Simulation summary

[r2SCAN] Cu6TiVSe8 (space group #216), (111) slab: γ_surf = 0.51 J/m2
[r2SCAN] BaPt5Si2 (space group #71): calculated bandgap = 0.00 eV
[r2SCAN0] Sr7MgZr8(BO3)16 (space group #148), treated as non-magnetic: mass density = 4.06 g cm⁻³
[r2SCAN] ScRh2Si (space group #63): bulk modulus B = 179 GPa
[r2SCAN] Sr2CaIrO6 (space group P21/c): net spin moment = 0.00 μB/atom
[r2SCAN+rVV10] In3Se2S2 (space group #12): shear modulus μ = 15 GPa, elastic modulus (E) = 41 GPa
[r2SCAN+rVV10] InGaS3 (space group #36): formation energy of the most stable exchange antisite pair = 0.64 eV
[r2SCAN] Ni2Sn (space group #194), fluorine at an interstitial site: interstitial fluorine binding energy = 0.40 eV, relaxation volume of one F interstitial = 15.1 Å^3, change in total magnetization of the cell upon insertion of one F atom = 0.15 μ_B
[RPBE] Sc5GeSe5 (space group #12), (010) slab (remark: on (010), O next to Sc, H to Ge and Sc): DFT-RPBE H2O dissociation barrier starting from the gas-phase molecule = 0.15 eV, dissociation barrier of adsorbed H2O (RPBE) = 0.67 eV, RPBE energy of the H2O dissociation transition state relative to the gas-phase molecule and clean surface = 0.15 eV, RPBE energy of H2O fragments coadsorbed on neighboring sites = -0.58 eV
[HSE06] Ga7BN8 (space group #8): volume = 10.6 Å³/atom
[r2SCAN] PtZr8Ge7O32 (space group #5): bulk modulus B = 221 GPa
[DD-r2SCANH with spin-orbit coupling] SrCuSF (space group #129): calculated bandgap = 3.57 eV [experiment: band gap 3.1 eV]
[r2SCAN] Pt3Sn2Sb4 (space group #6), (101) slab: γ_surf = 1.00 J/m2
[r2SCAN] 4H-elemental silver (space group #194), (10-10) slab: electron work function = 4.35 eV [experiment: Ag (phase not stated): work function 4.26 eV (relatively uncertain, photoemission)]
[r2SCAN+rVV10] Mg3TeSe2 (space group #36), (110) slab: ionization potential = 6.43 eV
[r2SCAN+rVV10] K3SbSe4 (space group R3c): volume = 31.4 Å³/atom [experiment: volume 31.74 Å³/atom (diffraction)]
[HSE06] half-Heusler hafnium nickel stannide: calculated bandgap = 0.47 eV [experiment: band gap 0.49 eV (roughly, above 200 K, from the activation of conduction, on a single crystal)]
[HSE06] Zr2I3Cl3 (space group #38): calculated bandgap = 0.81 eV
[a hydrogen-like model (on r2SCAN+rVV10's band mass)] InF (space group Pbcm), interstitial Ga (remark: a hydrogen-like estimate): HSE06 donor charge transition level below the conduction band minimum = 0.00 eV
[r2SCAN] NaPrO2 (space group #141), neutral vacancy on the oxygen sublattice, under oxygen-rich conditions: formation energy E_f = 6.46 eV
[r2SCAN, from the Fermi surface] LaAl3Ge3 (space group #194): directionally averaged Drude plasma energy = 1.31 eV
[r2SCAN] manganese metal (space group #213): maximum local magnetic moment = 3.76 μ_B, μ_0M_s = 0.00 T, spin polarization ratio at the Fermi energy (absolute value) = 0.00 % [experiment: Mn (I-43m): ordered moment 1.9 μB (for Mn)]
[HSE06] BaNpO4 (space group #57): volume = 15.8 Å³/atom
[r2SCAN+rVV10] Na3SnF7 (space group #8): net spin moment = 0.00 μB/atom
[r2SCAN+rVV10] YNi2Ga (space group #62): heat of formation = -0.52 eV atom⁻¹
[r2SCAN] CuZn3InS5 (space group C2221), elements: metals: formation energy of the most stable exchange antisite pair = 0.27 eV
[r2SCAN+rVV10] 3R-indium(II) selenide: heat of formation = -0.65 eV atom⁻¹ [experiment: formation enthalpy -118 kJ/mol (rhombohedral, 298 K)]
[r2SCAN+rVV10] MnTi3Se6 (space group #148): shear modulus μ = 40 GPa, elastic modulus (E) = 96 GPa
[r2SCAN+rVV10] SnTe5 (space group #164), (10-12) slab: γ_surf = 0.34 J/m2
[r2SCAN, against HSE06's band edges] YWN3 (space group #15), calcium on the yttrium site: position of the defect's donor level below E_CBM = 2.76 eV, trap depth of the deepest defect level, relative to the nearest band edge = 0.62 eV, E_A − E_V of the dopant = 0.62 eV
[r2SCAN+rVV10] orthorhombic CZSiS: heat of formation = -0.68 eV atom⁻¹
[r2SCAN] scheelite-type yttrium orthoarsenate: volume = 11.7 Å³/atom [experiment: YAsO4 (I41/amd): volume 12.40 Å³/atom (diffraction)]